Formula; Space group; Case; Functional; Remark; Result; experiment
zinc-blende gallium(III) arsenide (110) surface; -; 22.4 Å film; rSCAN; -; conduction band minimum below the vacuum level 4.31 eV; electron affinity 4.07 eV (single crystal, (110) face, photoelectric threshold minus gap)
Bi2Sb2SeTe5; C2/m; sheet, 1 layer; PBE+D3(BJ); -; conduction band minimum below the vacuum level 4.33 eV; -
AlInBPAs2; C2221; -; r2SCAN; -; directional harmonic mean hole mass ⟨1/mh*⟩⁻¹ 0.217 m_e; -
Al₂Ga₄Se₅S; -; two-dimensional structure; PBE0@PBE; -; theoretical bandgap energy 3.70 eV; -
MgZnBrCl₃; -; two-dimensional structure; PBEsol; -; VBM depth below vacuum 7.42 eV; -
Mg₃ZnO₄; No. 221; Ag_Zn, 1 in 4; r2SCAN; doubtful: the moment doesn't fit the electron count, so bands are partly filled on this k-mesh; "total magnetization of the cell 0.852 μ_B; maximum site-projected spin moment 0.274 μ_B"; -
Hf₂Zr₂TaNbN₆; No. 5; -; revPBE; doubtful: it includes the strain energy of another functional's geometry; E_f -1.50 eV atom⁻¹; -
Mo6InAs; Pm-3; -; PBE+U; -; average DOS within approximately ±0.4 eV of the Fermi level 0.518 states/eV per atom; -
zirconium titanate (ZrTiO₄); No. 119; neutral v_Zr, 30-atom cell; PBE; -; "theoretical maximum gap around the Fermi energy 2.168 eV; theoretical energy gap between occupied and unoccupied states 0.090 eV"; undoped ZrTiO4 (alloy, Pbcn): band gap 3.65 eV (diffuse reflectance at room temperature)
CuGaSTe (112̄0) surface; No. 160; 4.0 Å film; AM05; -; VBM depth below vacuum 5.24 eV; -
MnFe₂Pd₄Ni₅; No. 25; Co_Ni (next to 4 Fe, 4 Ni and 4 Pd), 20% Co; PBE; -; "average DOS within approximately ±0.4 eV of the Fermi level 0.802 states/eV per atom; spin polarization near the Fermi level -42.66 %; total magnetization of the cell 15.11 μ_B; maximum site-projected spin moment 3.477 μ_B"; -
silicon dioxide (SiO₂); No. 198; neutral v_O (site 1 of 2), 24-atom cell, Si-rich; r2SCAN; -; energy of formation 1.12 eV; -
In₂AlP₃ (112̄0) surface; No. 156; 8.1 Å film; r2SCAN; -; theoretical Eg^dir 1.917 eV; -
TaMo₂S₅Se; No. 8; two-dimensional structure, 1 layer; optB88-vdW; doubtful: it includes the strain energy of another functional's geometry; E_f -0.97 eV atom⁻¹; -
Al4AsP3; P-43m; -; PBEsol; -; electron effective mass 0.29 m_e; -
BaSrTiSnO₆; No. 82; -; rigid-ion Morse (force field); doubtful: the cell and its end members may not have kept one structure; enthalpy of mixing ΔH_mix from the I4/m end members Sr₂TiSnO₆ and Ba₂TiSnO₆ 4.221 meV atom⁻¹; -